With OFR2, we obtain for the point defect Al_Sn in alpha-Sn in Fd-3m (3.12% Al) (remark: doubtful) an average DOS within approximately ±0.4 eV of the Fermi level of 0.160 states/eV per atom.

Calculations on the (010) surface of CdNiF4 in Cmmm (10.4 Å film) with N12-SX yield an ionisation energy of 8.29 eV.

Calculations on orthorhombic Ca2BN2Cl in Pnma with DFT-r2SCAN yield a cell parameter a of 11.65 angstrom, a b-axis length of 3.895 angstrom, a cell parameter along the c axis of 9.008 angstrom, a mass density of 2.509 g/cm³, a mean NN distance of 1.934 angstrom and a smallest interatomic separation of 1.331 angstrom. In the lab, it shows a = 11.657, b = 3.891, c = 8.965 Å (single crystal, single-crystal diffraction, on the paper's own axes). In the lab, Ca2BN2Cl (orthorhombic) shows a density of 2.5 g/cm³ (from X-ray cell).

Calculations on tetragonal GeS2 in I-42d with evGW@r2SCAN yield a computed largest Eg near the Fermi energy of 4.438 eV and a computed E_LUMO − E_HOMO of 4.438 eV. Experiment gives GeS2 (phase not stated) a band gap of 3.4 eV.

Calculations on the point defect Vac_Zn[0] (site 1 of 3) in trigonal ZrRh3Zn2 in P-3m1 (36-atom cell, from the pure elements) with DFT (LDA) (remark: doubtful: it includes the strain energy of another functional's geometry) yield a formation energy E_f of 3.09 eV.

Calculations on a neutral Cu vacancy (site 1 of 7) in AuCu14Zn in Amm2 (48-atom cell) with DFT (LDA) yield an average DOS within approximately ±0.4 eV of the Fermi level of 0.292 states/eV per atom.

Calculations on monoclinic ZnMoO4 in C2/c with DFT-HSE06 yield a computed band gap Eg of 3.95 eV. Measurements on ZnMoO4 (P2/c) find a band gap of 3.17 eV (powder, diffuse reflectance).

Calculations on the (10-10) surface of Li3LaAs2 in P-3m1 (7.5 Å film) with DFT-HSE06 yield a γ_surf of 1.12 J/m².